When Sb1 Sn4 [I4_1/a] is calculated with DFT (r2SCAN), the spin polarisation of the current, negative for the minority spin is 0.00 %, the lowest plasma frequency of any direction is 3.42 eV, the highest plasma frequency of any direction is 3.57 eV, the resistivity times mean free path is 26.9 10⁻¹⁶ Ω m², the resistivity times mean free path, along the best axis is 25.0 10⁻¹⁶ Ω m² and the resistivity times mean free path, along the worst axis is 28.0 10⁻¹⁶ Ω m². We ran DFT (r2SCAN) on the (2 1 1) facet of Mg1 Ni1 [P4/mmm] (non-spin-polarized) and found that its surface energy is 1.53 J/m². We ran DFT (r2SCAN) on the (1 5 -2) facet of Al9 C10 Mg5 Y1 [Cm] (remark: may be polar) and found that its surface energy is 1.85 J/m². When Nb2MoSe [P4/nmm] is calculated with linear response in PBEsol, the electron-phonon coupling λ is 0.81. We ran DFT (r2SCAN) on Co6Al5Si [Cmmm] and found that its net moment is 0.00 μB per atom. We ran DFT (r2SCAN) on C1 Mg6 Sc1 Ti2 [P-3m1] and found that its lowest optical vibration is 37 cm⁻¹, its highest vibration at Γ, without the longitudinal shift is 619 cm⁻¹ and its frequency of Sc in step with its own copies is 109 cm⁻¹. We ran a fit to the RPA's screening (on r²SCAN's bands) on Al1 Cu3 In2 O6 [C2/m] and found that its inverse range of the screening is 1.38 Å⁻¹. When rutile tin dioxide [P4_2/mnm] is calculated with DFT (r2SCAN), the Debye mean of the sound speeds is 4.12 km/s, the highest sound speed in any direction is 7.97 km/s, the lowest sound speed in any direction is 2.42 km/s, the acoustic impedance of a polycrystal is 48.4 MRayl and the least lattice thermal conductivity at 300 K by Cahill's model is 1.24 W/(m K). Measurements on it find a mean speed of sound of 4.184 km/s (polycrystal, ultrasonic). When chalcopyrite-type LiPN2 is calculated with DFT (r2SCAN), the energy of formation is -0.96 eV per atom. We ran r²SCAN+rVV10 on the (1 1 1) facet of C1 Pa1 Ru3 [Pm-3m] and found that its work function is 4.43 eV. We ran DFT (r2SCAN) on MgPd3O7 [R-3] and found that its bulk modulus is 96 GPa. We ran hybrid DFT (HSE06) on Lu1 Sc5 Te10 Tl2 [Pm] and found that its energy of formation is -1.30 eV per atom. When the (1 1 2) facet of Cl4 Cs2 Sn1 [I4/mmm] is calculated with r²SCAN+rVV10, the surface energy is 0.16 J/m². We ran hybrid DFT (HSE06) on Ag1 Cu2 P7 Sn1 [P2_1/m] and found that its computed least direct gap is 1.32 eV, its density is 4.63 g/cm³ and its energy above competing phases is 26 meV/atom. When Hf1 O12 V4 [Pbcn] is calculated with hybrid DFT (HSE06), the computed band gap is 4.12 eV. When As4 B1 Cu1 Si2 [I-42m] is calculated with DFT (r2SCAN), the computed least direct gap is 0.73 eV and the computed band gap with spin-orbit coupling is 0.58 eV.